Experiment gives TaSe2 (P63/mmc) a plasma energy of 0.746 eV (along c, from the spectral weight below 2,000 cm⁻¹, by infrared reflectivity, on a single crystal). Experiment gives TaSe2 (P63/mmc) at ambient pressure a plasma energy of 0.746 eV (single crystal, along c, polarised reflectivity). PBE+D3(BJ) predicts that hexagonal TaSe2 (space group No. 194) (at 4 GPa) has a near-Fermi-level density of states (DOS, window half-width ≈ 0.2 eV) of 0.818 states/eV per atom, an intraband plasma frequency ω_p (isotropic average) of 3.233 eV, an intraband plasma frequency ω_p (E ∥ ab) of 3.463 eV, an intraband plasma energy for polarisation parallel to the c axis of 2.715 eV, a bulk resistivity × MFP, directional mean of 15.00 10⁻¹⁶ Ω m² and a ρλ figure of merit for basal-plane transport of 12.03 10⁻¹⁶ Ω m².

LDA predicts that ZrSiO4 (space group F-43m) has an average electron effective mass of 0.55 mₑ.

rSCAN gives trigonal AlGaCu2O4 (space group No. 164) (remark: doubtful) a directionally averaged hole effective mass (harmonic mean) of 4.138 mₑ.

SevenNet-0 (machine-learned potential) gives orthorhombic SnGe2O6 (space group No. 21) an average volume per atom of 19 Å3/atom.

As measured, CdTe (F-43m) has a volume of 34.01 Å³/atom (diffraction). MS2 gives zinc-blende CdTe (space group F-43m) an average volume per atom of 34 Å3/atom.

In the lab, In0.75Al0.25P (alloy, P63mc) shows a band gap of 2.05 eV (nanostructure, 300 K, cathodoluminescence). PBEsol predicts that tetragonal ordered In0.75Al0.25P (space group No. 115) (on the lattice of Ga3AlP4) has a computed E_gap of 1.2 eV.

CHGNet 0.3.0 (machine-learned potential) gives tetragonal NbTiSr2O6 (space group No. 123) an average volume per atom of 13 Å3/atom.

r²SCAN predicts that Rh3Si2 (space group P-3m1) (+2% biaxial strain in the (0001) plane) has an average volume per atom of 14 Å3/atom.

PBEsol predicts that K2BaMgP2O8 (space group P-3m1) (-1.5% biaxial strain in the (0001) plane, other dimensions held) has a computed E_gap of 5.6 eV.

rev-vdW-DF2 gives Pb2CuO2Cl2 (space group I4/mmm) an average volume per atom of 18 Å3/atom.

PET-OMAD-S (machine-learned potential) predicts that orthorhombic SnTi2O6 (space group No. 21) has an average volume per atom of 21 Å3/atom.

PBEsol gives Sn2Si3 (space group C2/m) (on the lattice of Ge2Si3) a computed E_gap of 0.0 eV.

In the lab, SnSe (Pnma) shows a formation enthalpy of -94.1 kJ/mol (298 K). rev-vdW-DF2 predicts that NaCl-type SnSe has a ΔE_f of -0.5 eV atom⁻¹.

MACE-MPA-0+D3(BJ) (machine-learned potential) predicts that ScOBiS2 (space group P4/nmm) (remark: without LO-TO splitting) has a highest phonon wavenumber at q = 0 (without LO–TO splitting) of 535 cm⁻¹.

r²SCAN gives tetragonal CoPt2Fe (space group No. 123) a near-Fermi-level density of states (DOS, window half-width ≈ 0.2 eV) of 0.431 states/eV per atom, an average v_F of 5.593 10⁵ m/s, a spin polarization near the Fermi level of -35.26 % and a maximum site-projected spin moment of 3.370 μB.

SevenNet-l3i5 (machine-learned potential) predicts that rhombohedral AlInSe3 (space group No. 155) has a bulk modulus of 65 GPa.

mBJ predicts that orthorhombic TiZr2HfO8 (space group No. 21) (-2% biaxial strain in the (001) plane) has an average electron effective mass of 1.20 mₑ.

PBE predicts that monoclinic ordered Cd0.25Zn0.75O (space group No. 6) (+3% biaxial strain in the (001) plane) has a cell parameter a of 5.615 Å, a b of 3.456 Å, a lattice constant c of 5.697 Å, a crystallographic density D_x of 5.595 g/cm^3, a mean nearest-neighbor separation of 2.039 Å and a minimum distance from Cd to its nearest neighbors of 2.194 Å.

LDA predicts that a 2D sheet of GeBiSbTe4 (+1.5% uniaxial strain along a shortest lattice vector) has a computed E_gap of 0.3 eV.

PBE predicts that rhombohedral MoTi4C5 (space group No. 166) (+1.5% uniaxial strain along [0001], other dimensions held) has a mean nearest-neighbor separation of 2.174 Å, a minimum distance from Mo to its nearest neighbors of 2.185 Å and a longest Mo–X distance (X = first-shell neighbor) of 2.185 Å.

LAK predicts that trigonal GeBi2Sb2Te7 (space group No. 156) has an average electron effective mass of 0.08 mₑ.

PBE predicts that trigonal Al3Tl3P3SbAs2 (space group No. 157) (at 2 GPa) has a computed lowest direct bandgap of 0.186 eV.

LDA predicts that trigonal TiSi3O8 (space group No. 156) (+1.5% biaxial strain in the (10-10) plane) (remark: doubtful) has an average electron effective mass of 4.80 mₑ.

PBE gives tetragonal Bi2O2Te (space group No. 139) an average volume per atom of 21 Å3/atom.

revPBE gives trigonal ordered Hf0.5Zr0.5Se2 (space group No. 164) (+0.75% biaxial strain in the (0001) plane) a computed lowest direct bandgap of 0.920 eV.

PBEsol gives Au3Cu (space group Pm-3m) (+0.5% biaxial strain in the (001) plane) (remark: doubtful) a near-Fermi-level density of states (DOS, window half-width ≈ 0.2 eV) of 0.264 states/eV per atom.

SevenNet-l3i5+D3(BJ) (machine-learned potential) predicts that rhombohedral ZrSi4C5 (space group No. 160) has a ΔE_f of -0.1 eV atom⁻¹.

PBE gives cubic Ta2Zn2O7 (space group No. 227) a wavenumber of the lowest-lying optical phonon at the Brillouin zone centre (negative if imaginary) of -119.5 cm⁻¹, an average electronic part of the relative permittivity of 5.999, a direction-averaged n(0) of 2.449 and a n_e − n_o of 0.000.

PBEsol predicts that ZrWC (space group Ima2) has a crystallographic density D_x of 12.20 g/cm^3, a mean nearest-neighbor separation of 2.391 Å, a cell parameter a of 5.137 Å, a b of 5.530 Å, a lattice constant c of 5.500 Å and a mean distance between the carbon site and the 10 closest atoms of 2.438 Å.

Experimentally, NbLaBa2O6 (C2/m) has a volume of 15.61 Å³/atom (300 K, diffraction). PET-MAD-S 1.6 (machine-learned potential) predicts that cubic NbLaBa2O6 (space group No. 225) has an average volume per atom of 16 Å3/atom.

PET-OMat-S (machine-learned potential) gives BeSiN2 (space group P3m1) a total energy with respect to the P-6m2 structure of -950.7 meV atom⁻¹.

PBE predicts that rhombohedral ordered Cd0.5Zn0.5Te (space group No. 160) has a cell parameter a of 4.522 Å, a lattice constant c of 22.29 Å, a crystallographic density D_x of 5.466 g/cm^3 and a mean nearest-neighbor separation of 2.728 Å.